First-principles data

Crystal, Symmetry, Case, experimental value, Method, Result
LiMnSiO4, P212121, -, -, r²SCAN, largest atomic moment 3.23 μB; magnetisation 0.00 T; lead of parallel spins over the best other order -22 meV per magnetic atom
Eu2H2O, P-3m1, -, -, r²SCAN, volume 15 Å³/atom
LiMnPO₄, "Pna2₁, No. 33", -, -, r²SCAN, calculated least direct gap 3.73 eV
CaLaNiFeO₆, "Pc, No. 7", -, -, r²SCAN, energy above competing phases -7 meV/atom
olivine LiFePO₄, -, -, "volume = 10.41 Å³/atom (293 K, diffraction)", r²SCAN, volume 10 Å³/atom
Eu₂MgH₆, "P3̄m1, No. 164", -, -, r²SCAN, volume 11 Å³/atom
MgZn₂O₃, "Imm2, No. 44", -, -, r²SCAN, net moment 0.0 μB/atom
rutile GeO₂, -, -, -, r²SCAN, net moment 0.0 μB/atom
LiEuH₃, "Pm3̄m, No. 221", -, -, r²SCAN, energy of formation -0.6 eV/atom
ordered Ga₀.₂₅Al₀.₇₅N, "I4̄2m, No. 121", -, -, r²SCAN, "electron mass in the lightest direction 0.40 mₑ; electron mass in the heaviest direction 0.40 mₑ; density-of-states mass of the electrons 0.80 mₑ; electrons' distance to the next band at their edge 0.00 eV; electrons' least distance to the next band, among the states near their edge 0.00 eV; hole mass in the lightest direction 1.29 mₑ"
zinc-blende GaP, F-43m, -, -, r²SCAN, net moment 0.0 μB/atom
Pb, Fm-3m, mu star: 0.09, superconducting temperature = 7.2 K (fcc), Allen and Dynes's formula in PBEsol, superconducting temperature by Allen and Dynes's formula 5.6 K
beta-Ga₂O₃, -, -, formation enthalpy = -1083.5 kJ/mol (298 K), r²SCAN, energy of formation -2.1 eV/atom
tetragonal BaTiO₃, -, -, -, HSE06, "lattice constant of the cubic crystal in HSE06 3.977 Å; lowest polar frequency in HSE06 -245 cm⁻¹, negative if imaginary; depth of the deepest polar well in HSE06 56.5 meV per formula unit; polarisation at the well's bottom in HSE06 49.1 μC/cm²; polar mode's effective charge in HSE06 9.59 e"
POCl₂F, "Pnma, No. 62", -, -, r²SCAN+rVV10, energy of formation -1.7 eV/atom
cubic SrVO₃, -, -, -, r²SCAN, density 5.47 g/cm³; energy above competing phases -16 meV/atom; cohesive energy 6.04 eV/atom; states at Fermi level 0.27 per eV per atom